Simulation summary

| Crystal | Space group | Case | Functional | Remark | Result | experiment |
|---|---|---|---|---|---|---|
| PbNb$_{8}$ | I4/mmm | - | DFT-HSE06 | - | B$_{0}$ 167 GPa | - |
| CrAsSiO | Pmmn | 90° magnetic spiral | DFT (LDA) | - | magnetic moment 0.00 Bohr magnetons per atom | - |
| IrCoTa | Pmma | - | DFT-PBEsol | - | E$_{f}$ -0.45 eV per atom | - |
| CrCaF$_{6}$ | R$\bar{3}$ | - | DFT-r2SCAN | - | highest spin magnetic moment among all atomic sites 1.724 μB | - |
| SrPdBr6 | R-3 | - | DFT-HSE06 | - | B$_{0}$ 20 GPa | - |
| BaSrLaBiO6 | Cm | - | DFT-HSE06 | - | E$_{f}$ -2.44 eV per atom | - |
| Al$_{6}$GaP$_{4}$As$_{3}$ | R3m | - | LAK | - | calculated E$_{gap}$ 2.08 eV | - |
| CaB2O3F2 | P31m | - | DFT-r2SCAN | doubtful | electron effective mass m* 2.77 mₑ | - |
| FeNbTa$_{2}$Zr$_{2}$ | C2/m | - | BLYP | doubtful: it includes the strain energy of another functional's geometry | E$_{f}$ -0.09 eV per atom | - |
| CaSe$_{2}$ | Pnnm | - | DFT-PBEsol | - | average volume per atom 28.3 A^3/atom | - |
| AmOBr | - | two-dimensional (2D) nanosheet, in-plane ε$_{xx}$ = ε$_{yy}$ = +1.5% | DFT-HSE06 | - | VBM depth below vacuum 6.68 eV | - |
| Ti$_{3}$ZrSi$_{3}$Ge | Pm | +5.4% shear, axes [100] and [010] | HSEsol | - | N(E) within ~0.2 eV of E$_{F}$ 0.260 states/eV per atom | - |
| Y2Pd12BiSb | I4/mmm | - | DFT-PBEsol | - | N(E) within ~0.4 eV of E$_{F}$ 0.419 states/eV per atom | - |
| CuMn$_{3}$ | Pmmn | - | MACE-MPA-0 (machine-learned potential) | - | E$_{f}$ 0.12 eV per atom | - |
| Li2AlBSe4 | I-4 | - | PET-OMAD-S+D3(BJ) (machine-learned potential) | - | frequency of the lowest Γ-point optical mode (negative values denote imaginary frequencies) 70.72 1/cm | - |
| Ga$_{4}$NiPt$_{2}$Y | R$\bar{3}$m | - | DFT-HSE06 | - | calculated E$_{gap}$ 0.00 eV | - |
| Ba$_{2}$NaO$_{6}$At | Fm$\bar{3}$m | - | DFT-PBEsol | doubtful | static k value 18.7 | - |
| NbTiO$_{4}$ | C2/m | - | SevenNet-0 (machine-learned potential) | - | polycrystalline shear modulus in the Voigt-Reuss-Hill approximation 35.77 GPa; aggregate Young's modulus Y (VRH) 98.92 GPa; Poisson's ratio from the Hill-averaged bulk and shear moduli 0.383; longitudinal wave velocity of the polycrystalline aggregate 6.633 km/s; shear sound speed (polycrystalline) 2.892 km/s; Debye temperature derived from elastic moduli 410.9 K | - |
| CaV2O4 | Fd-3m | - | SCAN | - | highest spin magnetic moment among all atomic sites 1.850 μB | CaV2O4 (low-temperature monoclinic distorted CaFe2O4 type, P21/c): ordered moment = 1.3 μB (single crystal, for V, 4.2 K, zero-field 51V NMR) |
| Ca5Bi2O2 | P4/mmm | - | DFT-r2SCAN | - | average volume per atom 24.2 A^3/atom | - |
| FeMn$_{3}$Hf$_{2}$ | R$\bar{3}$m | - | SevenNet-l3i5 (machine-learned potential) | without LO-TO splitting | highest phonon wavenumber at q = 0 (without LO–TO splitting) 268 1/cm | - |
| PdBaCl$_{6}$ | R$\bar{3}$m | - | HLE17 | - | harmonic average of the effective mass of holes over crystal directions 1.866 mₑ | - |
| Al$_{2}$Ru$_{2}$Pr$_{2}$C | C2/m | - | DFT-PBEsol | - | average volume per atom 18.4 A^3/atom | - |
| ordered TaW$_{4.5}$Mo$_{0.5}$ | P$\bar{3}$m1 | biaxial ε$_{∥}$ = -1.6%, (11$\bar{2}$0) plane | EAM (force field) | - | energy relative to the unstrained structure 13.77 meV/atom; ⟨σ$_{∥}$⟩ (tension positive) -8.790 GPa | - |
| Co$_{5}$Pd$_{4}$ | I4/mmm | - | DFT-PBEsol | - | calculated density 10.71 g/cc; avg. NN distance r$_{NN}$ 2.465 Å; a 7.748 Å; c-axis length 3.723 Å; ⟨d⟩ from the Pd site to its 12 NNs 2.636 Å | - |
| La2GeBr2 | P-3m1 | - | rev-vdW-DF2 | - | E$_{f}$ -1.68 eV per atom | - |
| 2H-LiTaS2 | P63/mmc | - | WC | - | calculated lowest direct band-gap energy E$_{dir}$ 1.661 eV | - |
| InCu$_{2}$Ni$_{2}$Sb | P$\bar{6}$m2 | - | DFT-PBEsol | - | average volume per atom 14.1 A^3/atom | - |
| Ga$_{5}$InP$_{2}$As$_{4}$ | Pm | - | DFT-PBEsol | - | harmonic average of the effective mass of holes over crystal directions 0.095 mₑ | - |
| ordered Ga$_{0.4}$Al$_{0.6}$N | Imm2 | +4.5% shear, axes [001] and [100] | mBJ | - | electron effective mass m* 0.30 mₑ | - |
| C5H8Te3 | C2/c | - | HSE06+D3 | - | average first-shell bond length around the Te site 2.091 Å | - |
| NbV2Sb | Cmcm | - | DFT-r2SCAN | - | N(E) within ~0.2 eV of E$_{F}$ 0.784 states/eV per atom | - |